DFT results

DFT-PBE predicts that Zr2PtNiSi4 (Pm, No. 6) has a lattice constant a of 5.306 Å, a lattice constant b of 3.976 Å, a lattice constant c of 5.790 Å, a density of 7.458 g/cm³, a mean distance to the nearest neighbour of 2.526 Å and a β of the conventional cell of 90.90 °.
GLLB-SC gives GaAlP2 (R3m) (on the lattice of GaAlAs2) a hole mass (harmonic mean over directions) of 0.264 m_e.
DFT-PBE predicts that EuNi2As2 (I4/mmm, No. 139) has a calculated band gap of 0.00 eV.
DFT-PBEsol gives monoclinic ZrO2 (+2.4% axial strain in the [100] direction) a volume of 11.8 Å³ per atom. In experiments on unstrained ZrO2 (P21/c), the volume is 11.70 Å³/atom (diffraction).
DFT-r2SCAN gives ZnAl6SiN8 (Pm, No. 6) (remark: doubtful: it includes the strain energy of another functional's geometry) an energy of formation of -1.45 eV per atom.
DFT (LDA) gives MgZr (R-3m, No. 166) a lowest optical phonon at the zone centre (negative if imaginary) of 110.0 cm⁻¹.
DFT-PBEsol predicts that CsF (P6_3/mmc, No. 194) has a shear modulus (Hill average) of 4.69 GPa, a Young's modulus (Hill average) of 13.06 GPa, an energy relative to the rocksalt structure of 28.52 meV/atom and a Poisson's ratio (Hill average) of 0.393. When CsF (Fm-3m) is measured, the Poisson's ratio is 0.318 (Voigt-Reuss-Hill average of Haussühl's measured elastic constants). When CsF (NaCl structure, Fm-3m) is measured, the shear modulus is 9.61 GPa (polycrystal, 298 K, Voigt-Reuss-Hill average of single-crystal constants, from single-crystal elastic constants) and the Young's modulus is 25.41 GPa (polycrystal, 298 K, Voigt-Reuss-Hill average of single-crystal constants, from single-crystal elastic constants).
DFT-PBEsol gives ordered InP0.5As0.5 (P-4m2, No. 115) (at a pressure of 1 GPa) a change in volume of -1.519 %.
DFT-PBEsol predicts that pyrochlore In2Ge2O7 (at a pressure of 2 GPa) has a lowest optical phonon at the zone centre (negative if imaginary) of 61.59 cm⁻¹, a mean electronic relative permittivity of 4.712, a long-wavelength refractive index (mean over directions) of 2.171 and a birefringence (extraordinary less ordinary index) of 0.000.
MACE-MPA-0 (machine-learned potential) predicts that PtCo2Ni (P3m1, No. 156) (-0.8% axial strain in the [1-100] direction) has a volume of 12.5 Å³ per atom.
DFT-PBEsol gives CrMoN2 (P6_3/mmc, No. 194) ((0001)-plane biaxial strain: +3.6%) a lattice constant a of 2.838 Å, a lattice constant c of 10.66 Å, a density of 7.862 g/cm³, a mean distance to the nearest neighbour of 2.083 Å, a shortest distance from N to its first shell of neighbours of 2.052 Å and a longest distance from N to its first shell of neighbours of 2.174 Å.
DFT-PBE gives ordered CsPbCl1.5Br1.5 (P-4m2, No. 115) a volume of 40.5 Å³ per atom.
DFT-PBEsol predicts that magnetite (Fe3O4) (Fd-3m, No. 227) (at a pressure of 2 GPa) has a volume of 10.0 Å³ per atom. When Fe3O4 (Fd-3m) at ambient pressure is measured, the volume is 10.57 Å³/atom (diffraction).
rev-vdW-DF2 gives GeAs2S2Te2 (R3m) (on the lattice of GeSb2S2Te2) a calculated band gap of 0.00 eV.
DFT (LDA) predicts that CdSnO3 (C2/m, No. 12) ((100)-plane biaxial strain: -1.6%) has a mean electron mass of 0.17 electron masses.
PW91 predicts that a two-dimensional crystal of ordered WSe1.5S0.5 (biaxially strained in plane by +1%) (remark: doubtful) has an electron affinity of 3.71 eV.
DFT-r2SCAN gives Hg2SSe (P3m1) a volume of 27.9 Å³ per atom.
PBE+U gives RbCoRe2O8 (P-3m1, No. 164) a largest spin moment on one atom of 2.130 μB.
DFT-PBE gives Ti4CN3 (Pm-3m, No. 221) a lattice constant a of 4.268 Å, a density of 5.243 g/cm³ and a mean distance to the nearest neighbour of 2.134 Å.
WC predicts that elpasolite Rb2KVF6 has a density of states within about 0.2 eV of the Fermi level of 0.755 states/eV per atom, a spin polarisation near the Fermi level of 100 % and a largest spin moment on one atom of 1.494 μB.
GFN1-xTB (tight binding) predicts that ordered Ga0.8Al0.2P (Cm, No. 8) (+2% biaxial strain in (001), no Poisson relaxation) has an energy relative to the unstrained cell of 8.627 meV/atom and a mean in-plane stress, positive in tension of 2.960 GPa.
DFT-PBE predicts that Li4PdCdAl2 (R3m, No. 160) has a density of 3.991 g/cm³, a mean distance to the nearest neighbour of 2.638 Å, a lattice constant a of 4.441 Å, a lattice constant c of 21.96 Å and a mean distance from the Al site to its 14 nearest neighbours of 2.913 Å.
WC gives LaTaO4 (P-4m2, No. 115) a calculated band gap of 1.88 eV.
PET-OMat-S (machine-learned potential) gives Nb4SbAsBi2 (Pc) a shear modulus (Hill average) of 51.49 GPa and a Young's modulus (Hill average) of 135.4 GPa.